According to DFT (r2SCAN), an AlGeP(01-14) slab (P3m1) (remark: may be polar) has a specific surface energy of 1.08 J m-2.
At the DFT (r2SCAN) level, lithium monosilicide (Fd-3m) shows a theoretical density of 1.95 g cm⁻³, an energy relative to competing phases of 343 meV per atom, a cohesion energy of 2.99 eV atom⁻¹ and an electronic DOS g(E_F) of 0.35 per eV per atom. As measured, LiSi (I41/a) has a density of 1.852 g/cm³.
According to r2SCAN+rVV10, MgGe3Te4 (R-3m) has a shear modulus G of 37 GPa and a Young's modulus of 91 GPa.
At the DFT (r2SCAN) level, a chromium niobate(11-1) slab (P2/c) shows a specific surface energy of 0.80 J m-2.
At the r2SCAN+rVV10 level, Rb12Th6P2Se17 (P1) shows a shear modulus G of 16 GPa and a Young's modulus of 40 GPa.
At the r2SCAN+U level, Cu2Ta2Nb2O11 (C2/c) (temperature: 300) shows a phonon thermal conductivity κ_ph in the direction where it is highest, from the Boltzmann equation with r2SCAN+U at 300 K of 3.19 W/(m K), an orientation-averaged κ_ph at 300 K with all elements monoisotopic (Boltzmann transport, r2SCAN with a Hubbard U correction) of 2.40 W/(m K), a r2SCAN+U BTE 4ph share of heat-carrying phonon scattering at T = 300 K of 16.4 %, a phonon mean free path at 50% cumulative lattice thermal conductivity at 300 K (BTE, r2SCAN+U) of 6.8 nm, a lattice thermal conductivity along the a axis at 300 K from the Boltzmann transport equation with r2SCAN+U of 2.07 W/(m K) and a lattice contribution to the thermal conductivity along b at 300 K (Peierls–Boltzmann equation, r2SCAN with a Hubbard U correction) of 1.92 W/(m K).
According to DFT (r2SCAN), AlRhO3 (R-3) has a shear modulus G of 122 GPa and a Young's modulus of 315 GPa.
At the r2SCAN0, of the electrons alone, at long wavelengths level, Sr3SiO5 (P4/ncc) shows a birefringence of 0.005 and a real part of the refractive index of 1.731. Measurements on Sr3SiO5 (P4/ncc) find a refractive index of 1.785 (at 589 nm, least principal value).
According to hybrid DFT (HSE06), zirconium diselenide (Fd-3m) has a calculated energy band gap of 0.57 eV. Experimentally, ZrSe2 (P-3m1) has a band gap of 1.12 eV (single crystal, optical absorption).
At the DFT (r2SCAN) level, Sc3TaS7 (R-3) shows an enthalpy of formation of -1.77 eV atom⁻¹.
At the Meep, on r2SCAN+U with the gap of HSE06 level, AgCuO2 (R-3m) shows a wire-grid PER at 365 nm of 25.8 dB and a WGP transmission T (λ = 365 nm) of 65 %.
At the hybrid DFT (HSE06) level, HgGa2SiP4 (Pmn21) shows a calculated smallest direct gap of 2.08 eV, a calculated E_gap with SO coupling of 2.06 eV, a theoretical density of 4.92 g cm⁻³ and an energy relative to competing phases of 6 meV per atom.
According to DFT (r2SCAN), the (11-20) surface of KAg3Au2 (P6/mmm) has a specific surface energy of 0.75 J m-2.
At the DFT (r2SCAN) level, Ti4ON4 (I4/m) (spin-orbit: if heavy) shows a minimum over directions of the phonon-limited resistivity ρ at 300 K (r2SCAN, with SOC correction if any) of 16.05 μΩ-cm, a maximum-to-minimum directional resistivity ratio from r2SCAN with any spin-orbit coupling correction of 3.15, a Ziman resistivity ρ_e-ph at T = 77 K (r²SCAN plus SOC correction, if any) of 1.76 μΩ-cm, a temperature coefficient of resistivity (TCR) due to electron-phonon scattering at 300 K of 0.473 % per K, a τ_Drude (300 K, r2SCAN, SOC-corrected where applicable) of 8.5 fs and an unscreened free-carrier plasma energy (r2SCAN meta-GGA, any SOC correction included) of 4.42 eV.
At the hybrid DFT (HSE06) level, magnesium telluride (P6422) shows a calculated smallest direct gap of 2.54 eV and a calculated E_gap with SO coupling of 2.48 eV. Measurements on MgTe (F-43m) find a band gap of 3.6 eV.
According to DFT (r2SCAN), Li2Ca3Sc4O8 (P-3m1) has a smallest eigenvalue of the plasma frequency tensor of 0.20 eV, a ratio of the two largest principal plasma energies (smaller/larger) of 1, a solar absorptivity of a planar surface of 38 %, a daylight transmittance at a film thickness of 200 nm of 0.00 %, a plasmonic FOM (−Re ε/Im ε) at 555 nm of 1.84 and a reflectivity R(λ = 555 nm) of 76 %.
At the DFT-PBEsol level, Zr4SiP3 (P-6m2) shows a theoretical density of 5.46 g cm⁻³, an energy relative to competing phases of 95 meV per atom and an electronic DOS g(E_F) of 0.59 per eV per atom.
According to r2SCAN+rVV10, the (102) surface of KPbBi (Pnma) (remark: may be polar) has a specific surface energy of 0.33 J m-2.
According to r2SCAN+rVV10, an alpha-bismuth(III) oxide(11-1) slab has a specific surface energy of 0.52 J m-2.
According to r2SCAN+rVV10, FeAlO2(OH)2 (Pmn21) has an enthalpy of formation of -1.98 eV atom⁻¹.
At the DFT-PBEsol level, a Zr2OsPtSb2(001) slab (P-4m2) (remark: may be polar) shows a specific surface energy of 1.81 J m-2.
According to DFT (r2SCAN), AlIrO4 (I41md) (remark: the magnetic order is undecided) has a largest atomic magnetic moment of 0.30 μB, a saturation magnetization of 0.00 T, an absolute DOS spin polarization at E_F of 0.00 % and a FM stabilisation energy against the most favourable competing order of -4 meV per magnetic atom.
According to r2SCAN+rVV10 with the gap of HSE06, with independent particles, Ca2TeIBr (R3m) (gap: HSE06, wavelength: 193, period: 100, width: 30, height: 150) has an optical constant n of the film at a wavelength of 193 nm of 2.53 and a k (film, λ = 193 nm) of 1.38.
According to DFT (r2SCAN), Li5MgHf18N24 (Cmmm) has a smallest eigenvalue of the plasma frequency tensor of 3.62 eV, a ratio of the two largest principal plasma energies (smaller/larger) of 0.97, a solar absorptivity of a planar surface of 45 %, a daylight transmittance at a film thickness of 10 nm of 89 %, a plasmonic FOM (−Re ε/Im ε) at 633 nm of 0.00 and a reflectivity R(λ = 633 nm) of 44 %.
According to r2SCAN+rVV10, from the Fermi surface, 1T-niobium diselenide has an average unscreened plasma frequency of 4.13 eV. As measured, NbSe2 (P63/mmc) has a plasma energy of 1.21 eV (along c, from the integrated optical conductivity, on a single crystal).
At the DFT (r2SCAN) level, C-type lutetia (non-spin-polarized) shows a theoretical density of 9.51 g cm⁻³ and a cohesion energy of 7.30 eV atom⁻¹. When Lu2O3 (cubic, Ia-3) is measured, the density is 9.42 g/cm³ (293 K).
At the HSE06+D3 level, Li5SrMgBi3 (R3m) shows a magnetic moment per atom of 0.00 μB/atom.
At the DFT (r2SCAN) level, Cs2YbCdF6 (Fm-3m) shows an enthalpy of formation of -3.18 eV atom⁻¹.
According to r2SCAN, from the optical spectrum, tantalum triselenide (P21/m) has a Drude plasma energy ħω_p of 4.92 eV.
According to DFT (r2SCAN), an ordered CsRb1.5K0.5TaO4(02-21) slab (R3) has a specific surface energy of 0.28 J m-2.
According to r2SCANh, NaCaBiTi3O3F12 (Cc) has a magnetic moment per atom of 0.00 μB/atom.
At the DFT (r2SCAN) level, 1T-SnSe2 (P-3m1) shows an EPC constant λ at an n-type doping level of 0.05 electrons/atom (r2SCAN) of 0.38, an ω_log (r2SCAN, electron doping of 0.05 e/atom) of 13.5 meV, an anisotropic T_c at a doping of 0.05 electrons per atom (r2SCAN) of 0.4 K and a r2SCAN superconducting transition temperature at a doping of 0.05 electrons per atom of 0.4 K.